First-principles data

| formula | space group | system | lab value | functional | remark | result |
|---|---|---|---|---|---|---|
| Al2O3 | R-3 | +1.5% shear strain between [1-100] and [0001] | unstrained Al2O3 (phase not stated): band gap 8.7 eV (approximate value) | PBE+D3 | - | computed band gap 5.78 eV |
| hexagonal WO₃ | #191 | - | WO3 (P21/c): formation enthalpy -201.45 kcal/mol (298 K, yellow form) | rSCAN | doubtful: it includes the strain energy of another functional's geometry | formation energy -2.29 eV/atom |
| CuGaSeTe | #187 | - | - | LDA | - | density of states within about 0.2 eV of the Fermi level 0.221 states/eV per atom |
| C₂Si₃ | #8 | - | - | GGA-PBEsol | - | density 3.018 g/cm³; mean distance to the nearest neighbour 1.835 Å; lattice constant a 17.09 Å; lattice constant b 3.140 Å; lattice constant c 4.608 Å; β of the conventional cell 105.5 ° |
| 2H-MoTe2 | P63/mmc | +2% biaxial strain in the (0001) plane, other dimensions held | unstrained MoTe2 (P63/mmc): smallest direct gap 1.03 eV (room-temperature photoluminescence) | GW (G₀W₀@PBE) | - | computed smallest direct gap 1.165 eV |
| VW₄Si₁₀ | #139 | at 6 GPa | - | GGA-PBE | - | lattice constant a 3.179 Å; lattice constant c 38.98 Å; density 8.996 g/cm³; mean distance to the nearest neighbour 2.562 Å; shortest distance from W to its first shell of neighbours 2.587 Å; longest distance from W to its first shell of neighbours 2.645 Å |
| perovskite YCrO₃ | - | moments aligned ferromagnetically | YCrO3 (orthorhombic perovskite, Pnma): ordered moment 3 μB (for Cr, neutron diffraction) | LDA (VWN)+U | - | largest spin moment on one atom 2.613 μB |
| PtNi₇Si₈ | #8 | at 7.5 GPa | - | SCAN | - | density of states within about 0.4 eV of the Fermi level 0.263 states/eV per atom |
| LaNiGa2 | Cmmm | +1.5% biaxial strain in the (001) plane | - | LDA | - | volume 18.9 Å³/atom |
| Fe₂Pt₂PdNi₃ | #25 | - | - | GGA-PBEsol | - | volume 12.5 Å³/atom |
| Li₄CaN₂ | #141 | under biaxial strain of -2.4% in the (001) plane | - | GGA-PBEsol | - | volume 12.2 Å³/atom |
| CoTi2 | Fm-3m | - | CoTi2 (Fd-3m): band gap 0 eV (a metal, no gap) | GGA-PBE | - | computed band gap 0.00 eV |
| cubic perovskite CsCaF₃ | #221 | - | - | r2SCAN+D3(BJ) | doubtful | hole mass (harmonic mean over directions) 3.561 m_e |
| MnCoPd₃Ni₃ | #99 | +1% strain applied along the [001] axis | - | PET-OMat-S (machine-learned potential) | - | volume 13.0 Å³/atom |
| AlCoPtNi | #47 | +1% strain applied along the [001] axis | - | GGA-PBEsol | - | magnetic moment 0.44 μB/atom |
| NiAg2 | Immm | - | - | LDA | - | density of states within about 0.2 eV of the Fermi level 0.591 states/eV per atom; mean Fermi velocity 4.789 10⁵ m/s |
| TaNb₂C₃ | #71 | -2.25% uniaxial deformation along [001], cell otherwise fixed | - | PET-OMat-S (machine-learned potential) | - | energy relative to the unstrained cell 9.326 meV/atom; uniaxial stress, positive in tension -12.07 GPa |
| TaHfSe₄ | #10 | - | - | rev-vdW-DF2 | - | density 8.097 g/cm³; mean distance to the nearest neighbour 2.623 Å; lattice constant a 6.191 Å; lattice constant b 3.586 Å; lattice constant c 6.237 Å; β of the conventional cell 90.06 ° |
| NaInGeS4 | P63 | at 2 GPa | - | LDA | - | electron effective mass 0.17 m_e |
| B3 HfN | - | under biaxial strain of -1% in the (110) plane | unstrained HfN (Fm-3m): volume 11.53 Å³/atom (diffraction) | PET-MAD-S 1.6 (machine-learned potential) | - | volume 14.5 Å³/atom |
| Sn₄S₃Se | #65 | under biaxial strain of +2.25% in the (001) plane | - | GGA-PBEsol | - | longest distance from S to its first shell of neighbours 2.963 Å; strain normal to the (001) plane -1.688 % |
| InAlO₃ | #194 | - | - | GGA-PBE | - | computed smallest direct gap 2.710 eV |
| SrGa₂ | #191 | -3% strain applied along the [11̄00] axis | - | PET-MAD-S 1.6 (machine-learned potential) | - | volume 24.9 Å³/atom |
| SnPbHf₂O₆ | #38 | - | - | GGA-PBE | - | lowest optical phonon at the zone centre (negative if imaginary) -100.2 cm⁻¹ |
| InAlN2 | Pna21 | - | - | AM05 | doubtful: it includes the strain energy of another functional's geometry | energy relative to the Cm structure -58.28 meV/atom |
| MgCdZn₂O₄ | #38 | - | - | HSE06@PBE | - | computed smallest direct gap 2.286 eV |
| GeTe | #225 | constrained to the MnTe lattice | unstrained GeTe (R3m): shear modulus 23.4 GPa (ultrasonic pulse-echo time of flight), Young's modulus 50.9 GPa (resonant ultrasound spectroscopy at room temperature) | r²SCAN | - | density of states at the Fermi level 0.012 states/eV per atom; shear modulus (Hill average) 49.86 GPa; Young's modulus (Hill average) 118.6 GPa; elastic constant C11 193.1 GPa; elastic constant C12 -0.98 GPa; elastic constant C44 30.83 GPa |
| Fe₃Co₃Zn₂C₂ | #99 | under biaxial strain of +2% in the (001) plane | - | SevenNet-l3i5 (machine-learned potential) | - | energy relative to the unstrained cell 7.303 meV/atom; mean in-plane stress, positive in tension 5.329 GPa |
| WMoN₂ | #164 | - | - | GGA-PBE | - | formation energy -0.31 eV/atom |
| Ag₄Pd | #68 | - | - | GGA-PBEsol | - | density of states within about 0.2 eV of the Fermi level 0.292 states/eV per atom |
| Y₃Pd₄ | #148 | +3% strain applied along the [0001] axis | - | MEAM (force field) | - | volume 20.5 Å³/atom |
| VW₂NbS₈ | #25 | - | - | PBE+D3(BJ) | - | computed band gap 0.00 eV |